First-principles data

Y6CoBr10(010) (P-1) (thickness t = 8.0 Å) was studied in r2SCAN, where its maximum local spin moment equals 0.320 μ_B. Within PBEsol, D022-TiNi3(100) (thickness t = 3.5 Å) is found to have a theoretical bandgap of 0.00 eV. In3Al2P5 (Cm) was studied in evGW0@PBEsol, where its theoretical largest E_g near the Fermi energy equals 1.964 eV and its theoretical energy gap between occupied and unoccupied states equals 1.964 eV. In the lab, In3Al2P5 (alloy, P63mc) shows a band gap of 2.23 eV (nanostructure, 300 K, photoluminescence). The (100) surface of ScRhAu2 (I-4m2) (6.1 Å film) was studied in PBEsol, where its γ_surf equals 1.80 J/m². The neutral Ga vacancy (site 1 of 6) in Ga6AlN7 (Cm) (28-site supercell, all Δμ = 0 relative to the elemental phases) was studied in r2SCAN+rVV10, where its ΔE_f equals 7.56 eV. Within HSE06, Mg6SSe5(010) (C2/m) (thickness t = 11.5 Å) is found to have a theoretical bandgap of 2.15 eV. Within r2SCAN, YAlC (Cmcm) is found to have a DOS within ~0.4 eV of E_F of 0.133 states/eV per atom. A substitutional Ge impurity at the N site in MgCN2 (magnesium cyanamide) (R-3m) (1/32 substitution) was studied in DSH, where its theoretical energy gap between occupied and unoccupied states equals 2.363 eV, its M_tot per cell equals 1 μ_B and its maximum local spin moment equals 0.330 μ_B. The (10-10) surface of GaAl2N3 (P31m) (9.4 Å film) was studied in r2SCAN, where its ionization potential (IP) equals 6.04 eV. A substitutional Hf impurity at the Ca site in powellite (calcium molybdate) (1/4 substitution) was studied in r2SCAN+rVV10, where its M_tot per cell equals 2 μ_B. Pb4SSe2Te (P4/mmm) was studied in optPBE-vdW, where its theoretical minimum vertical band gap equals 0.209 eV. Ba3Ti2S7 (I4/mmm) was studied in r2SCAN+SOC, where its theoretical energy gap between occupied and unoccupied states equals 0.101 eV.